Within QSGW with the vertex, CdZnSn2N4 (space group Pc) is found to have a quasiparticle band gap from QSGW including vertex corrections of 1.56 eV and a minimum direct band gap from QSGW with vertex corrections of 1.56 eV.

ScZr$_{4}$Ir$_{2}$Cu$_{3}$Sn$_{5}$ (space group C2, monoclinic) was studied in QSGW with the vertex, where its quasiparticle band gap from QSGW including vertex corrections equals 0.21 eV and its minimum direct band gap from QSGW with vertex corrections equals 0.53 eV.

Within QSGW with the vertex, half-Heusler LiZnN is found to have a quasiparticle band gap from QSGW including vertex corrections of 2.45 eV and a minimum direct band gap from QSGW with vertex corrections of 2.45 eV. When it is measured, the band gap is 1.98 eV (photoacoustic spectroscopy).

B$_{4}$As$_{3}$P (space group Pmn2$_{1}$, orthorhombic) was studied in QSGW with the vertex, where its quasiparticle band gap from QSGW including vertex corrections equals 1.99 eV and its minimum direct band gap from QSGW with vertex corrections equals 2.08 eV.

Zn2SnSiAs4 (space group I-4) was studied in QSGW with the vertex, where its quasiparticle band gap from QSGW including vertex corrections equals 1.52 eV and its minimum direct band gap from QSGW with vertex corrections equals 1.52 eV.

K$_{4}$TiSiAs$_{4}$ (space group I222, orthorhombic) was studied in QSGW with the vertex, where its quasiparticle band gap from QSGW including vertex corrections equals 1.56 eV and its minimum direct band gap from QSGW with vertex corrections equals 1.57 eV.

HgTiTeO6 (space group P312) was studied in QSGW with the vertex, where its quasiparticle band gap from QSGW including vertex corrections equals 3.75 eV and its minimum direct band gap from QSGW with vertex corrections equals 4.60 eV.

Within QSGW with the vertex, Al$_{2}$GeTe$_{2}$ (space group P$\bar{3}$m1, trigonal) is found to have a quasiparticle band gap from QSGW including vertex corrections of 1.72 eV and a minimum direct band gap from QSGW with vertex corrections of 1.72 eV.

α-PbO2-type SnO$_{2}$ (space group Pbcn, orthorhombic) was studied in QSGW with the vertex, where its quasiparticle band gap from QSGW including vertex corrections equals 4.43 eV and its minimum direct band gap from QSGW with vertex corrections equals 4.43 eV. Measurements on SnO2 (Pbcn) find a band gap of 3.74 eV (film, optical transmission).

Within QSGW with the vertex, Ba$_{3}$SnSe$_{3}$S (space group R3m, rhombohedral) is found to have a quasiparticle band gap from QSGW including vertex corrections of 2.24 eV and a minimum direct band gap from QSGW with vertex corrections of 2.24 eV.

CsRbSi$_{2}$ (space group C2/c, monoclinic) was studied in QSGW with the vertex, where its quasiparticle band gap from QSGW including vertex corrections equals 2.45 eV and its minimum direct band gap from QSGW with vertex corrections equals 2.59 eV.

Within QSGW with the vertex, KScTe2 (space group R-3m) is found to have a quasiparticle band gap from QSGW including vertex corrections of 1.92 eV and a minimum direct band gap from QSGW with vertex corrections of 2.53 eV.

Ag2HgSiS4 (space group Pc) was studied in QSGW with the vertex, where its quasiparticle band gap from QSGW including vertex corrections equals 2.36 eV and its minimum direct band gap from QSGW with vertex corrections equals 2.39 eV.

KYTe$_{2}$ (space group R$\bar{3}$m, rhombohedral) was studied in QSGW with the vertex, where its quasiparticle band gap from QSGW including vertex corrections equals 2.62 eV and its minimum direct band gap from QSGW with vertex corrections equals 3.62 eV.

hexagonal InGaO$_{3}$ was studied in QSGW with the vertex, where its quasiparticle band gap from QSGW including vertex corrections equals 4.67 eV and its minimum direct band gap from QSGW with vertex corrections equals 4.95 eV. When InGaO3 (β-Ga2O3 type, C2/m) is measured, the band gap is 3.3 eV (approximate).

Within QSGW with the vertex, cubic BaSnO$_{3}$ is found to have a quasiparticle band gap from QSGW including vertex corrections of 3.73 eV and a minimum direct band gap from QSGW with vertex corrections of 4.13 eV. When it is measured, the band gap is 2.95 eV (cubic perovskite, single crystal, optical transmission) and the smallest direct gap is 3.57 eV (cubic perovskite, single crystal, 300 K, STEM-EELS).

Within QSGW with the vertex, GaTeI (space group Pnma) is found to have a quasiparticle band gap from QSGW including vertex corrections of 3.05 eV and a minimum direct band gap from QSGW with vertex corrections of 3.05 eV.

Ta$_{2}$SiTe$_{4}$ (space group P2$_{1}$/c, monoclinic) was studied in QSGW with the vertex, where its quasiparticle band gap from QSGW including vertex corrections equals 0.19 eV and its minimum direct band gap from QSGW with vertex corrections equals 0.62 eV.

SrIn$_{2}$Se$_{2}$ (space group R$\bar{3}$m, rhombohedral) was studied in QSGW with the vertex, where its quasiparticle band gap from QSGW including vertex corrections equals 1.38 eV and its minimum direct band gap from QSGW with vertex corrections equals 1.59 eV.

InBO$_{3}$ (space group P$\bar{6}$2c, hexagonal) was studied in QSGW with the vertex, where its quasiparticle band gap from QSGW including vertex corrections equals 5.58 eV and its minimum direct band gap from QSGW with vertex corrections equals 5.80 eV. In the lab, InBO3 (R-3c) shows a band gap of 5.4 eV (powder).

CuAlP2Se6 (space group R3) was studied in QSGW with the vertex, where its quasiparticle band gap from QSGW including vertex corrections equals 2.50 eV and its minimum direct band gap from QSGW with vertex corrections equals 2.55 eV.

Within QSGW with the vertex, Cd$_{2}$BeO$_{3}$ (space group Cmc2$_{1}$, orthorhombic) is found to have a quasiparticle band gap from QSGW including vertex corrections of 3.23 eV and a minimum direct band gap from QSGW with vertex corrections of 3.51 eV.

K2AgP (space group Cmcm) was studied in QSGW with the vertex, where its quasiparticle band gap from QSGW including vertex corrections equals 2.37 eV and its minimum direct band gap from QSGW with vertex corrections equals 2.50 eV.

InAlSb$_{2}$ (space group I$\bar{4}$2d, tetragonal) was studied in QSGW with the vertex, where its quasiparticle band gap from QSGW including vertex corrections equals 1.46 eV and its minimum direct band gap from QSGW with vertex corrections equals 1.46 eV.